compound; symmetry; case; functional; calculated smallest direct gap [eV]; expt.
SrIn2P2; P63/mmc; -; DFT-PBE; 0.393; -
defect chalcopyrite cadmium gallium selenide; I-4; +1% biaxial strain parallel to (110); DFT (LDA); 1.185; unstrained CdGa2Se4 (thiogallate, I-4): smallest direct gap 2.32 eV (300 K, allowed transition, optical)
InAlPAs; P3m1; +0.5% biaxial strain in the (0001) plane; PBE0@PBE; 2.584; -
GaAlN2; P3m1; -2% biaxial strain in the (0001) plane; PBE+D3(BJ); 2.627; -
Ge3SiO8; Immm; -; MS2; 2.257; -
HfSSe; -; two-dimensional structure; HSE06@PBE; 1.634; -
BaSi6N8; Imm2; -1% biaxial strain parallel to (100); HSE06@PBE; 5.027; -
KNaMgF4; I4mm; -2.4% biaxial strain parallel to (001); PBE+rVV10L; 6.389; -
TaVO5; Pm; external pressure of 4.5 GPa; DFT-PBE; 1.389; -
Cs2PdBr4; P4/mmm; -; HSE06@PBE; 2.869; -
ScGe2SbSe5; P3m1; -; PBE0; 1.638; -
scandium tantalate (ScTaO4); P-4m2; -; DFT-PBEsol; 2.896; -
rutile-type silica; -; +3.6% [100]/[001] shear strain; GW (G0W0 from PBE); 8.490; unstrained SiO2 (P42/mnm): optical gap 8.75 eV (single crystal, 290 K, optical absorption threshold)
InAl4Sb5; R3m; external pressure of 1 GPa; DFT (r2SCAN); 1.236; -
Hf2TiSe6; P-3m1; -; hybrid DFT (HSE06); 0.871; -
Sc3In2AlN6; C2/m; -1.5% biaxial strain in the (001) plane; DFT-PBE; 1.807; -
CdZnS2; P-4m2; -4.5% equibiaxial strain in (001), other strain components zero; hybrid DFT (HSE06); 2.378; -
Hf2SnSiO8; I-4m2; +4.5% equibiaxial strain in (100), other strain components zero; PBE0@PBE; 5.232; -
InLiMoO4; Cm; -; HSE06@PBE; 3.483; -
MgIn2SiO6; I4/m; -; hybrid DFT (HSE06); 2.298; -
Zn4Ta2O9; P-3c1; -1.5% biaxial strain parallel to (0001); DFT (r2SCAN); 3.807; -
Ga2AlP3; I-4m2; -; PBE0@PBE; 3.167; -
h-magnesium oxide; -; [0001] axis strained uniaxially by +0.75%; AM05; 3.167; unstrained MgO (Fm-3m): band gap 7.8 eV (direct)
Ge4SSe7; C2; +1.5% biaxial strain parallel to (010); HSE06@PBE; 2.733; -